Formula	Space group	System	Functional	Remark	Result	expt.
Au2BiSn	P-6m2, hexagonal	-	MACE-MPA-0 (machine-learned potential)	-	minimum optical phonon frequency ω_min at the Γ point (imaginary modes negative) 50.12 cm^-1	-
ordered Hf0.5Ti0.5N	R3m, rhombohedral	-	PET-OMat-S (machine-learned potential)	-	G_VRH 80.07 GPa; Young's modulus (Voigt–Reuss–Hill average) 210.5 GPa; C11 308.6 GPa; C12 137.4 GPa; C13 122.2 GPa; C33 323.6 GPa	-
NiGa2	P-3m1, trigonal	cell parameters taken from NiAl2	PBE	without LO-TO splitting	highest Γ-point phonon frequency 254 cm^-1	-
rock-salt TiC	-	+0.8% isotropic strain within the (001) plane	r2SCAN	-	near-Fermi-level density of states (DOS, window half-width ≈ 0.2 eV) 0.130 states/eV per atom; directionally averaged bare plasma frequency 3.765 eV; intraband plasma frequency ω_p (E ∥ ab) 3.765 eV; Drude plasma energy ħω_p along the c axis 3.765 eV; direction-averaged resistivity scaling figure of merit (ρ_0λ) 23.85 10⁻¹⁶ Ω m²; product of resistivity and electron mean free path in the ab plane 23.90 10⁻¹⁶ Ω m²	-
HgGaO2	P63/mmc, hexagonal	-	PET-MAD-S 1.6 (machine-learned potential)	-	bulk elastic modulus 132 GPa	-
ordered CaTe0.25Se0.75	Pm-3m, cubic	-	PBEsol	-	bulk elastic modulus 48 GPa	-
ZrMoN2	P-6m2, hexagonal	-	PBEsol	-	direction-averaged resistivity scaling figure of merit (ρ_0λ) 13.38 10⁻¹⁶ Ω m²; product of resistivity and electron mean free path in the ab plane 12.21 10⁻¹⁶ Ω m²; c-axis resistivity scaling figure of merit (ρ_0λ) 16.56 10⁻¹⁶ Ω m²; isotropic Poisson ratio (VRH) 0.304; longitudinal sound velocity v_l (polycrystalline) 7.639 km s⁻¹; polycrystalline shear wave velocity 4.054 km s⁻¹	-
CaSn2Sb2	P-3m1, trigonal	cell parameters taken from CaZn2Sb2	PBE	-	near-Fermi-level density of states (DOS, window half-width ≈ 0.2 eV) 0.487 states/eV per atom	-
antifluorite Mg2Si	-	uniaxial strain ∥ [001]: -1.5%	PBE	-	cell volume per atom 21.3 A^3/atom	unstrained Mg2Si (Fm-3m): volume = 21.34 Å³/atom (diffraction)
Ta3TiC4	Pm-3m	-	PBEsol	-	bulk resistivity at room temperature 15.0 μΩ·cm	-
YGaN2	P3m1	-1.5% biaxial strain in the (11-20) plane	mBJ	-	calculated band gap E_g 2.16 eV	-
A15 V3Co	-	-	r2SCAN	-	calculated band gap E_g 0.00 eV	-
Pt	Fm-3m, cubic	uniaxial strain ∥ [110]: +1.5%	r2SCAN	-	electron-phonon interaction constant lambda 0.707; electron mean free path (EMFP) at room temperature 5.024 nm	unstrained Pt (Fm-3m): electron–phonon coupling constant = 0.6 (empirical, from tunnelling, Tc and specific heat)
NbCu2Al	Fm-3m	-	PBEsol	-	crystal density 7.438 g cm⁻³; average nearest-neighbor distance 2.616 Å; a-axis lattice constant 6.042 Å; mean bond length between the Cu site and its 8 nearest neighbours 2.616 Å	-
antifluorite K2S	-	at 1.5 GPa	HSE06@PBE	-	calculated band gap E_g 3.57 eV	-
ZrSiC2	P3m1, trigonal	uniaxial strain ∥ [11-20]: -1.2%	PBEsol	-	isotropic Poisson ratio (VRH) 0.365; longitudinal sound velocity v_l (polycrystalline) 7.189 km s⁻¹; polycrystalline shear wave velocity 3.315 km s⁻¹; θ_D from elastic constants 471.5 K	-